TaVN2 (space group P-6m2)
functional: PBE
average volume per atom: 9.9 Å³ per atom

CoZrP2 (space group #129), +1% strain applied along the [001] axis
functional: PBE
average volume per atom: 14.5 Å³ per atom

Zn3InGaO6 (space group R3m)
functional: MACE-MPA-0+D3(BJ) (machine-learned potential)
average volume per atom: 12.4 Å³ per atom

Si2CGe (space group #160), (0001)-plane biaxial strain: -0.8%
functional: PBE
average volume per atom: 15.2 Å³ per atom

K2NiF4-type Sr2HfO4, +1% strain applied along the [100] axis
functional: PET-OMAD-S (machine-learned potential)
average volume per atom: 15.0 Å³ per atom

ordered Sc0.5Al0.5N (space group #141)
functional: MACE-MPA-0 (machine-learned potential)
average volume per atom: 10.0 Å³ per atom

orthorhombic SrSnO3 (space group Pnma), at 2.5 GPa
functional: r²SCAN
average volume per atom: 13.1 Å³ per atom
experimental value: SrSnO3 (Pnma) at ambient pressure: volume = 13.13 Å³/atom (diffraction)

ordered Si1.5Ge0.5C (space group #8), (001)-plane biaxial strain: -0.8%
functional: PBEsol
average volume per atom: 12.8 Å³ per atom

ZrHf3O8 (space group Cmmm)
functional: r2SCAN+rVV10
average volume per atom: 12.6 Å³ per atom

Cr2FeRuN (space group #123)
functional: PBE
average volume per atom: 10.8 Å³ per atom

ordered Hf0.5Zr0.5VS4 (space group #10)
functional: PBE+D3(BJ)
average volume per atom: 18.8 Å³ per atom

Mg7Li (space group #187), (0001)-plane biaxial strain: -1%
functional: PET-MAD-S 1.6 (machine-learned potential)
average volume per atom: 21.9 Å³ per atom

Sr2Ti2P2OF2 (space group #139)
functional: SevenNet-0 (machine-learned potential)
average volume per atom: 16.5 Å³ per atom

ordered Ta0.5Nb0.5P (space group #44)
functional: r²SCAN
average volume per atom: 15.8 Å³ per atom

SrMg2Sb2 (space group P-3m1)
functional: SevenNet-l3i5 (machine-learned potential)
average volume per atom: 30.9 Å³ per atom
experimental value: volume = 29.96 Å³/atom (diffraction)

Hf3ZrTi2N6 (space group #12)
functional: optB88-vdW
average volume per atom: 11.1 Å³ per atom